Benchmark for Bi2AlTe2BrCl4 (C2/c)

Volume. Calculations give 30.27 Å³/atom with r²SCAN+D4 and 29.84 Å³/atom with r²SCAN+rVV10. Experiment gives 29.36 Å³/atom (100 K, diffraction).